compound & space group & theory & heat of formation [eV per atom] & lab value \\
\hline
B2 YIr & Pm3̄m, No. 221 & DFT-r2SCAN & -0.88 & formation enthalpy = -132 kJ/mol (powder, direct synthesis calorimetry at 1473 K) \\
selenious anhydride (SeO₂) & Pbca, No. 61 & r2SCAN+rVV10 & -0.70 & SeO2 (P42/mbc): formation enthalpy = -230 kJ/mol (298 K) \\